Calculated properties

Cu2ScAlO4 in C2/m (+1% uniaxial strain along [010], other dimensions held) was studied in mBJ, where its computed band gap equals 2.16 eV.

Within GGA-PBEsol, Ni₅Co₄Fe₂Mn in Pmmm, orthorhombic (+2.4% uniaxial strain parallel to [001]) is found to have a net moment of 1.37 μB/atom.

Within PET-OMAD-S (machine-learned potential), Sn2GeSi in R3m is found to have a volume of 27.7 Å³/atom.

Nb₂LiNaO₄ in P3̄m1, trigonal was studied in GGA-PBE, where its lattice constant a equals 2.948 Å, its lattice constant c equals 11.09 Å, its density equals 5.564 g/cm³ and its mean distance to the nearest neighbour equals 2.172 Å.

ZrSiC₂ in P3m1, trigonal was studied in GGA-PBEsol, where its density equals 4.516 g/cm³, its mean distance to the nearest neighbour equals 1.951 Å, its lattice constant a equals 3.365 Å, its lattice constant c equals 5.375 Å and its mean distance from the Zr site to its 4 nearest neighbours equals 2.132 Å.

Within PET-MAD-S 1.6 (machine-learned potential), MgO in P4₂/mnm, tetragonal is found to have an elastic constant C44 of 46.46 GPa and a Poisson's ratio (Hill average) of 0.336. As measured, MgO (phase not stated) has a Poisson's ratio of 0.18 (zero pressure).

Within GGA-PBE, rock-salt PbTe in Fm-3m is found to have a lattice constant a of 6.569 Å, a density of 7.845 g/cm³, a mean distance to the nearest neighbour of 3.285 Å, a shortest distance from Te to its first shell of neighbours of 3.285 Å and a longest distance from Te to its first shell of neighbours of 3.285 Å. Experiment gives PbTe (Fm-3m) a = 6.462 Å (rock salt, 300 K, synchrotron powder XRD) and a density of 8.25 g/cm³ (NaCl type, X-ray density from lattice constant).

PtZrSi in F4̄3m, cubic ((001) biaxial strain, ε = -0.5%) was studied in LDA (remark: without LO-TO splitting), where its top optical phonon equals 274 cm-1.

Within PET-OMat-S (machine-learned potential), NiRbTlF₄ in I4mm, tetragonal is found to have an elastic constant C44 of 8.67 GPa.

rutile WO2 in P42/mnm was studied in LAK, where its density of states within about 0.2 eV of the Fermi level equals 0.265 states/eV per atom.

Within r2SCAN+rVV10, Nb2CAs MAX phase in P63/mmc (-1.2% biaxial strain in the (0001) plane) is found to have a density of states within about 0.2 eV of the Fermi level of 0.353 states/eV per atom.

h-ScN in P63/mmc was studied in GGA-PBE, where its volume equals 13.5 Å³/atom. Experiment gives ScN (Fm-3m) a volume of 10.94 Å³/atom (diffraction).

GeO₂ in Fddd, orthorhombic was studied in HSE06@PBE, where its computed band gap equals 4.91 eV. Experiment gives GeO2 (rutile, P42/mnm) a band gap of 4.6 eV.

TmZn in Pm-3m was studied in r²SCAN, where its density of states within about 0.2 eV of the Fermi level equals 3.621 states/eV per atom, its mean Fermi velocity equals 0.962 10⁵ m/s, its spin polarisation near the Fermi level equals -84.40 % and its largest spin moment on one atom equals 1.510 μB.

NbAlSr₂O₆ in P4/mmm, tetragonal ((100) biaxial strain, ε = -3%) was studied in r²SCAN, where its lattice constant c equals 7.558 Å, its density equals 5.630 g/cm³, its mean distance to the nearest neighbour equals 2.036 Å, its shortest distance from O to its first shell of neighbours equals 1.862 Å, its longest distance from O to its first shell of neighbours equals 2.002 Å and its strain normal to the (100) plane equals 1.856 %.

Ti₂ZrBa₃O₉ in P4mm, tetragonal (+2.4% [100] uniaxial strain, lateral dimensions fixed) was studied in PET-OMat-S (machine-learned potential), where its energy relative to the unstrained cell equals 5.904 meV/atom and its uniaxial stress, positive in tension equals 5.479 GPa.